[HISS] MnGaSn, (001) thin film, approx. thickness 12 Å, Zn instead of the outermost Sn: calculated band gap = 0.00 eV
[r2SCAN meta-GGA] tetragonal AgPbSeF (P4/nmm), neutral Se vacancy (V_Se), 32-atom supercell, referenced to the pure elements: formation energy = 2.11 eV
[DFT (PBEsol)] tetragonal Hf₅W₄ (I4/mmm): DOS within ~0.4 eV of EF = 1.100 states/eV per atom
[HSE06 hybrid DFT] Mn2Ag2AlS6, (010) film, about 10 Å thick (on the ordered crystal's own axes) (remark: doubtful: the cells may be in different spin or electronic states, so their differences needn't come from the stated change): calculated band gap = 0.58 eV
[r²SCAN+D4] AgCdAlTe3 (Cm): formation enthalpy = -0.44 eV atom⁻¹
[r²SCAN+rVV10] rhombohedral Mg₂Cd₂Zn₃O₇ (R3m), neutral Mg vacancy (V_Mg) (site 1 of 2), 42-atom supercell, referenced to the pure elements: formation energy = 8.78 eV
[r2SCAN meta-GGA] InGa3Al4As8 (Pm), neutral As vacancy (site 7 of 8), 64-atom cell: net spin magnetization integrated over the cell = 1 Bohr magnetons, maximum atom-resolved spin moment = 0.092 Bohr magnetons
[r²SCAN+rVV10] beta-zinc molybdate, substitutional Ge on the Mo site (Ge_Mo), substituted fraction x = 1/4: net spin magnetization integrated over the cell = 2 Bohr magnetons, maximum atom-resolved spin moment = 0.739 Bohr magnetons
[r²SCAN+D3(BJ)] TiVGe (I4/mmm): formation enthalpy = -0.66 eV atom⁻¹
[PET-MAD-S 1.6 (machine-learned potential)] orthorhombic In₂Al₃Sb₅ (Imm2), (010) face, 11.1 Å thick: surface formation energy = 0.49 J/m2
[mBEEF] WMo3S2Se6 (Pm): calculated width of the largest electronic gap close to EF = 1.078 eV, calculated occupied-unoccupied gap = 1.078 eV
[BEEF-vdW] tetragonal MgAg₂TiS₄ (I-4), (100) face, 14.1 Å thick (remark: doubtful: it includes the strain energy of another functional's geometry): surface formation energy = 0.50 J/m2
[mBEEF] CeOsSi3 (I4mm), (100) surface, 10.4 Å film: work function Φ = 4.35 eV
[r²SCAN+rVV10] cubic Ti₂Ni (Fd-3m), substitutional Lu on the Ti site (Lu_Ti) (14-fold site), substituted fraction x = 1/16: energy of substitution = 0.47 eV
[HSE06+D3] Sb2S2Te (R-3m), sheet, 3 layers: cleavage energy = 0.23 J/m2
[HSE06 hybrid DFT] InNiSb (F-43m), (110) surface, 4.4 Å film (remark: doubtful: it includes the strain energy of another functional's geometry): surface formation energy = 0.74 J/m2
[r2SCAN meta-GGA] rhombohedral Ir₃Pt (R-3m), (11-20) face, 4.1 Å thick: DOS within ~0.2 eV of EF = 1.942 states/eV per atom
[r2SCAN meta-GGA] tetragonal Zr₅Ag (P4/mmm), (101) face, 12.2 Å thick: mean nearest-neighbour distance = 3.028 angstrom, separation of the film's two opposite outermost atomic planes = 11.10 angstrom, smallest interatomic separation = 2.952 angstrom
[r2SCAN meta-GGA] orthorhombic Ta₂VMn₂Co (Cmcm): calculated band gap = 0.00 eV
[MACE-MPA-0+D3(BJ) (machine-learned potential)] trigonal TiSiC₂ (P3m1): atomic volume = 11.3 Å^3/atom
[r2SCAN meta-GGA] tetragonal Ca₃MgIn₁₂ (P4/mmm), neutral In vacancy (V_In) (site 5 of 5), 32-atom simulation cell: mean outward NN displacement Δr around the defect = -0.083 angstrom, largest atomic shift in the host crystal = 0.240 angstrom
[rMS-RPBEl] D022 NbAl3 (I4/mmm), Ag substituting for Al (site 1 of 2), 1 in 27 (remark: doubtful: it includes the strain energy of another functional's geometry): energy of substitution = 1.31 eV
[HISS] monoclinic CsRbK₂Cl₄ (P2/m): calculated width of the largest electronic gap close to EF = 6.895 eV, calculated occupied-unoccupied gap = 6.895 eV
[r2SCAN meta-GGA] triclinic RbLiSnBrCl₅ (P1): formation enthalpy = -1.59 eV atom⁻¹
[LC-ωPBE] tetragonal HfZrMn₂Rh₂Ge₂ (P-4m2) (remark: doubtful: it includes the strain energy of another functional's geometry): mixing enthalpy with respect to F-43m ZrMnRhGe and F-43m HfMnRhGe = -0.445 meV per atom
[HSE03] SrCo2Ga2 (I4/mmm), neutral Ga vacancy, 25-atom cell: DOS within ~0.4 eV of EF = 0.376 states/eV per atom, spin polarisation near the Fermi level = 1.86 %, net spin magnetization integrated over the cell = 15.22 Bohr magnetons, maximum atom-resolved spin moment = 1.884 Bohr magnetons
[optB86b-vdW] L12 Ni₃Fe (Pm-3m): DOS within ~0.4 eV of EF = 0.932 states/eV per atom, spin polarisation near the Fermi level = -61.51 %, maximum atom-resolved spin moment = 2.844 Bohr magnetons [expt.: ordered moment 2.97 μB (for Fe, neutron diffraction)]
[DFT (PBEsol)] Ba2Ti2O5 (P4/mmm), neutral Ti interstitial, 36-atom cell: DOS within ~0.4 eV of EF = 0.386 states/eV per atom
[r2SCAN meta-GGA] Ba3SrAu4 (Im-3m), neutral Sr interstitial, 32-atom cell: largest atomic shift in the host crystal = 1.445 angstrom
[r2SCAN meta-GGA] Sr2Cu2ZnO2S2 (I4/mmm), (100) surface, 4.0 Å film: ionisation energy = 2.02 eV
[LDA+SOC] orthorhombic Ti₅Ge (Cmmm): atomic volume = 15.4 Å^3/atom
[r²SCAN+D3(BJ)] tetragonal HfTaTe (P4/nmm): atomic volume = 22.7 Å^3/atom